{"compound": "Cd2ZnCl6", "space_group": "P-3m1", "method": "PBE+D3(BJ)", "volume [Å³ per atom]": 23.8}
{"compound": "Cu₂NiPt", "space_group": "Cmmm, #65", "method": "r2SCAN", "remark": "doubtful: it includes the strain energy of another functional's geometry", "formation energy [eV per atom]": -0.03}
{"compound": "MnPSe3", "space_group": "C2", "method": "rev-vdW-DF2", "volume [Å³ per atom]": 21.7}
{"compound": "VW₃", "space_group": "Cmmm, #65", "system": "(010) in-plane biaxial strain of +0.8%", "method": "PET-OMAD-S (machine-learned potential)", "volume [Å³ per atom]": 15.2}
{"compound": "cuprous sulfide", "space_group": "Pn3̄m, #224", "method": "PBE", "remark": "doubtful", "longitudinal speed of sound in a polycrystal [km/s]": 4.002, "transverse speed of sound in a polycrystal [km/s]": 0.743, "elastic Debye temperature [K]": 92.96, "measured": "Cu2S (α, Aem2): Debye temperature = 300 K"}
{"compound": "BaSe₆Sn₂Sr", "space_group": "Imm2, #44", "method": "PBEsol", "volume [Å³ per atom]": 28.5}
{"compound": "1T-TiSe2", "space_group": "P-3m1", "system": "-1.5% biaxial strain in the (0001) plane", "method": "PBE+D3(BJ)", "density of states within about 0.2 eV of the Fermi level [states/eV per atom]": 0.326, "mean Fermi velocity [10⁵ m/s]": 4.494, "energy relative to the unstrained cell [meV/atom]": 4.266, "mean in-plane stress, positive in tension [GPa]": -2.075}
{"compound": "Ag₄Mn₃NiO₈", "space_group": "C2/m, #12", "method": "r2SCAN", "net magnetic moment [μB per atom]": 0.81}
{"compound": "Ir2ZnB2", "space_group": "I4/mmm", "method": "PBEsol+SOC", "calculated band gap [eV]": 0.00}
{"compound": "FePt", "space_group": "R3̄m, #166", "method": "PBEsol", "density [g/cm³]": 15.42, "mean distance to the nearest neighbour [Å]": 2.660, "lattice constant a [Å]": 2.687, "lattice constant c [Å]": 12.96, "mean distance from the Fe site to its 12 nearest neighbours [Å]": 2.674, "measured": "FePt (tetraferroplatinum, tetragonal, P4/mmm): density = 15.16 g/cm³"}
{"compound": "alpha-SnS", "space_group": "Pnma", "system": "+2.4% biaxial strain in the (100) plane", "method": "GW (G₀W₀@PBE)", "calculated band gap [eV]": 1.46, "measured": "unstrained SnS (orthorhombic, Pnma): band gap = 1.09 eV (300 K)"}
{"compound": "Ge₅Pb₃", "space_group": "P3m1, #156", "method": "RPBE", "density of states within about 0.2 eV of the Fermi level [states/eV per atom]": 0.325}
{"compound": "thallous iodide", "space_group": "P6₃/mmc, #194", "method": "HSE06", "calculated smallest direct gap [eV]": 3.263, "measured": "TlI (Cmcm): band gap = 2.79 eV"}
{"compound": "CuIn", "space_group": "R3̄m, #166", "method": "r2SCAN+rVV10", "formation energy [eV per atom]": 0.18}
{"compound": "CaCu₄Lu₂Zr", "space_group": "R3̄m, #166", "system": "+0.75% [0001] uniaxial strain", "method": "MACE-MPA-0 (machine-learned potential)", "volume [Å³ per atom]": 19.8}
{"compound": "HgMn₂Si", "space_group": "P4/mmm, #123", "method": "PET-OMat-S (machine-learned potential)", "formation energy [eV per atom]": 0.03}
{"compound": "titanium monophosphide", "space_group": "Fm3̄m, #225", "method": "r2SCAN", "density of states within about 0.2 eV of the Fermi level [states/eV per atom]": 0.632, "mean Fermi velocity [10⁵ m/s]": 5.345, "shear modulus (Hill average) [GPa]": 91.11, "Young's modulus (Hill average) [GPa]": 225.4, "elastic constant C11 [GPa]": 336.9, "elastic constant C12 [GPa]": 45.63}
{"compound": "hcp Sc", "space_group": "P63/mmc", "method": "PBEsol", "density of states within about 0.2 eV of the Fermi level [states/eV per atom]": 1.944, "mean Fermi velocity [10⁵ m/s]": 2.355}
{"compound": "F₄H₄NSc", "space_group": "I4/mcm, #140", "system": "at 2 GPa", "method": "HSE06", "calculated band gap [eV]": 8.30}
{"compound": "Mg2STe", "space_group": "P3m1", "method": "r2SCAN", "volume [Å³ per atom]": 27.7}
{"compound": "CSiSn", "space_group": "P3m1, #156", "method": "PET-OMAD-S (machine-learned potential)", "lowest optical phonon at the zone centre (negative if imaginary) [cm⁻¹]": -273.4}
{"compound": "CuMgO₆Zn₄", "space_group": "P3m1, #156", "method": "PBE+D3(BJ)", "largest spin moment on one atom [μB]": 0.318}
{"compound": "t-hafnium dioxide", "system": "(001) in-plane biaxial strain of +1%", "method": "PBE", "energy relative to the unstrained cell [meV/atom]": 3.710, "mean in-plane stress, positive in tension [GPa]": 5.483}
{"compound": "aluminum orthophosphate", "space_group": "P2₁, #4", "method": "LDA", "volume [Å³ per atom]": 13.4, "measured": "AlPO4 (P3121): volume = 12.89 Å³/atom (diffraction)"}
{"compound": "SSeZn₂", "space_group": "P3m1, #156", "system": "(0001) in-plane biaxial strain of +0.5%", "method": "PBE+U", "calculated band gap [eV]": 1.71}
{"compound": "delta′-niobium mononitride", "system": "(0001) in-plane biaxial strain of +2%", "method": "PET-OMat-S (machine-learned potential)", "remark": "without LO-TO splitting", "highest zone-center phonon frequency [cm⁻¹]": 633}
{"compound": "Al₃GaSb₄", "space_group": "P4̄m2, #115", "system": "at 8 GPa", "method": "TPSS", "calculated smallest direct gap [eV]": 0.959}
{"compound": "wurtzite AlP", "space_group": "P63mc", "method": "r2SCAN", "bulk modulus [GPa]": 90, "measured": "AlP (F-43m): bulk modulus = 95 GPa"}
{"compound": "GaNbP2I2", "space_group": "P2/m", "method": "PBE+D3(BJ)", "volume [Å³ per atom]": 24.0}
{"compound": "SnZnSeTe", "space_group": "R3m", "method": "PET-OMAD-S (machine-learned potential)", "shear modulus (Hill average) [GPa]": 19.56, "Young's modulus (Hill average) [GPa]": 51.78, "elastic constant C11 [GPa]": 79.12, "elastic constant C12 [GPa]": 44.71, "elastic constant C13 [GPa]": 30.08, "elastic constant C33 [GPa]": 74.78}
{"compound": "La₂NiO₆Si", "space_group": "P4/mmm, #123", "method": "r2SCAN", "remark": "not the ground state; doubtful: it includes the strain energy of another functional's geometry", "formation energy [eV per atom]": -2.98}
{"compound": "AsCNbW", "space_group": "Pmma, #51", "method": "PET-MAD-S 1.6 (machine-learned potential)", "volume [Å³ per atom]": 14.2}